Computed values

Q: What does PET-OMAD-S (machine-learned potential) give for trigonal Bi2SrO6 (P-31m)?
A: The volume is 15.9 Å³/atom.
In the lab, it shows a volume of 15.77 Å³/atom (diffraction).

Q: What does DFT-LDA give for hexagonal WHfS2Te2 (P-6m2)?
A: The shear modulus (Hill average) is 27.23 GPa, the Young's modulus (Hill average) is 69.08 GPa, the elastic constant C11 is 147.2 GPa, the elastic constant C12 is 46.66 GPa, the elastic constant C13 is 18.71 GPa and the elastic constant C33 is 52.39 GPa.

Q: What does DFT (PBEsol) give for monoclinic Al2Ga2As3Sb (C2) (remark: doubtful)?
A: The mean electronic relative permittivity is 12.48 and the long-wavelength refractive index (mean over directions) is 3.533.

Q: What does DFT (PBEsol) give for monoclinic AlNaS2 (C2/c)?
A: The volume is 21.3 Å³/atom.

Q: What does HSE06+D3(BJ) give for SbScSe2Te (Cm)?
A: The electron effective mass is 0.50 m_e.

Task: estimate the r2SCAN meta-GGA result for hexagonal HfYB4 (P6/mmm).
Answer: resistivity at 300 K 8.2 μΩ cm

Task: estimate the DFT (PBEsol) result for monoclinic CaSbO2Cl (P21/m) (+2% biaxial strain in the (001) plane, other dimensions held) (remark: without LO-TO splitting).
Answer: highest zone-center phonon 622 cm-1

Q: What does DFT (PBEsol) give for MgCd3S2Te2 (Pm)?
A: The formation energy is -0.61 eV/atom.

Q: What does rSCAN give for TiNiP (P-6m2)?
A: The formation energy is -1.01 eV/atom.

Q: What does MACE-MPA-0 (machine-learned potential) give for Pb4Mg2S3Se3 (C2/m) (on the lattice of Pb4Cd2S3Se3)?
A: The lowest optical phonon at the zone centre (negative if imaginary) is -108.9 cm⁻¹.

Q: What does r²SCAN+D3(BJ) give for rhombohedral BiCa2I (R-3m)?
A: The computed smallest direct gap is 1.701 eV.

Q: What does HISS give for PtRhCu2 (Cmmm) (remark: without LO-TO splitting)?
A: The highest zone-center phonon is 248 cm-1.

Task: estimate the rev-vdW-DF2 result for MgTaSb (P4/nmm).
Answer: formation energy -0.13 eV/atom

Q: What does DFT (PBEsol) give for orthorhombic Ta2ZrNbN4 (Pmm2) (on the lattice of HfZrTa2N4)?
A: The electron-phonon coupling constant λ is 0.366 and the electrons' mean free path at 300 K is 6.627 nm.

Task: estimate the HSE06 hybrid DFT result for cubic Cu2YLa (Fm-3m) (remark: doubtful).
Answer: mean Fermi velocity 4.553 10⁵ m/s

Q: What does r2SCAN meta-GGA give for WC-type ZrTe (+1.5% uniaxial strain along [11-20], other dimensions held) (remark: without LO-TO splitting)?
A: The highest zone-center phonon is 200 cm-1.

Q: What does DD-RSH-CAM give for β-Ga2Se3 (+3% biaxial strain in the (010) plane)?
A: The computed band gap is 2.27 eV.
Measurements on unstrained Ga2Se3 (β, Cc) find a band gap of 1.96 eV (300 K, indirect, electroabsorption).

Q: What does DFT-LDA give for trigonal Ti2TaSiC4 (P3m1) (-1.6% uniaxial strain along [0001])?
A: The volume is 12.3 Å³/atom.

Task: estimate the MN15 result for BeO (P42/mnm) (-2% uniaxial strain along [110]).
Answer: volume 7.1 Å³/atom
Experimentally, unstrained BeO (P42/mnm) has a volume of 6.97 Å³/atom (diffraction).

Task: estimate the r²SCAN+D3(BJ) result for orthorhombic NbZrN2 (Pmma).
Answer: formation energy -1.62 eV/atom

Q: What does DFT-LDA give for Sr2Cd4AlInSi2 (C2) (at 1.5 GPa)?
A: The density of states within about 0.2 eV of the Fermi level is 0.230 states/eV per atom.

Q: What does DFT (PBEsol) give for monoclinic SnThRb2S4 (P2/m) (remark: doubtful)?
A: The hole mass (harmonic mean over directions) is 0.514 m_e.

Q: What does MACE-MPA-0 (machine-learned potential) give for tetragonal ZnLaMg4 (P4/mmm)?
A: The volume is 24.2 Å³/atom.

Q: What does rMS-RPBEl give for ZrRh (Pnma)?
A: The computed band gap is 0.00 eV.
Experimentally, ZrRh (phase not stated) has a band gap of 0 eV (a metal, no gap).